Computed values

K₂IrCl₂Br₄ (#12) was studied in GGA-PBEsol, where its V/N equals 27.8 Å3/atom.
Within r²SCAN, MoRu₂Al intermetallic (#123) is found to have a V/N of 13.9 Å3/atom.
Zr₄Ru₃Rh intermetallic (#38) was studied in r2SCAN+rVV10, where its V/N equals 17.6 Å3/atom.
Within HISS, Hf₃PAs (#63) is found to have a V/N of 19.3 Å3/atom.
HfZr₂S₂Te₄ (#8) was studied in r2SCAN+D3(BJ), where its V/N equals 28.5 Å3/atom.
Experiment gives TmAu (Pm-3m) a volume of 21.73 Å³/atom (diffraction). Within SevenNet-0 (machine-learned potential), CsCl-type TmAu is found to have a V/N of 22.5 Å3/atom.
Within r²SCAN, Ru₃GaAl₂ intermetallic (#65) is found to have a V/N of 13.3 Å3/atom.
Y3Sb2Te (P-3m1) was studied in PET-OMat-S (machine-learned potential), where its V/N equals 29.8 Å3/atom.
Within PET-OMAD-S (machine-learned potential), ordered Ta₀.₂₅Nb₀.₇₅W₂ (#8) is found to have a V/N of 16.3 Å3/atom.
platinum palladium telluride (PtPd₂Te₆) (#148) was studied in GGA-PBEsol, where its V/N equals 24.1 Å3/atom.
PdPt₃Te₇Se (#1) was studied in GGA-PBEsol, where its V/N equals 23.2 Å3/atom.
V₆Pd₃Ni₂Ag intermetallic (#12) was studied in MACE-MPA-0 (machine-learned potential), where its V/N equals 13.7 Å3/atom.
Within GGA-PBEsol, ordered Ba₀.₂₅Ca₀.₇₅Se (#74) is found to have a V/N of 28.1 Å3/atom.
Within r²SCAN, La₂IrAg intermetallic (#166) is found to have a V/N of 29.0 Å3/atom.
Within GGA-PBEsol, CuAg3Al4O8 (R-3m) is found to have a V/N of 10.7 Å3/atom.
Within SevenNet-0 (machine-learned potential), MoRu₂Ni₂ intermetallic (#107) is found to have a V/N of 13.1 Å3/atom.
As measured, V3B2 (P4/mbm) has a volume of 10.02 Å³/atom (diffraction). Within MACE-MPA-0 (machine-learned potential), V3B2 (Cmcm) (remark: doubtful: it relaxed to a cell whose proportions differ from the given one's by over 8%) is found to have a V/N of 10.3 Å3/atom.
barium ruthenium iridium arsenide (BaRuIrAs₂) (#119) was studied in PET-MAD-S 1.6 (machine-learned potential), where its V/N equals 21.5 Å3/atom.
Within MACE-MPA-0 (machine-learned potential), Sr₂SiO₄ (#70) is found to have a V/N of 15.7 Å3/atom.
Within r²SCAN, La₆Hf₂Sc intermetallic (#71) is found to have a V/N of 31.2 Å3/atom.
Experiment gives Ba (Im-3m) a volume of 63.44 Å³/atom (300 K, diffraction). Within DFT-LDA, hcp Ba (#194) is found to have a V/N of 53.1 Å3/atom.
palladium vanadium telluride (PdV₂Te₆) (#12) was studied in r2SCAN+D3(BJ), where its V/N equals 25.7 Å3/atom.
Nb6ZrV2Cr3 (Cmmm) was studied in r²SCAN, where its V/N equals 15.9 Å3/atom.
CoPd3Zr2Si4 (C222) was studied in MS-B86bl, where its V/N equals 15.2 Å3/atom.
In the lab, TaCr2 (P63/mmc) shows a volume of 14.11 Å³/atom (diffraction). Within GGA-PBEsol, TaCr₂ intermetallic (#141) is found to have a V/N of 13.4 Å3/atom.
Within PET-OMat-S (machine-learned potential), BaSrIr₄CuSb₃ (#24) is found to have a V/N of 21.9 Å3/atom.
In experiments on MgCu2 (Fd-3m), the volume is 14.42 Å³/atom (diffraction). Within r²SCAN, MgCu2 (P63/mmc) is found to have a V/N of 14.0 Å3/atom.
Within r²SCAN, yttrium silver selenide (YAgSe₂) (#113) is found to have a V/N of 24.6 Å3/atom.
Fe₂Pt intermetallic (#141) was studied in r²SCAN, where its V/N equals 13.4 Å3/atom.
In the lab, Lu2Si2O7 (C2/m) shows a volume of 12.51 Å³/atom (293 K, diffraction). Within r2SCAN+rVV10, Lu₂Si₂O₇ (#14) is found to have a V/N of 12.3 Å3/atom.
Within r²SCAN, Ba6Al3GaGe2Si2 (P1) is found to have a V/N of 31.6 Å3/atom.
Pb2SeTe (I41/amd) was studied in HSE, where its V/N equals 32.1 Å3/atom.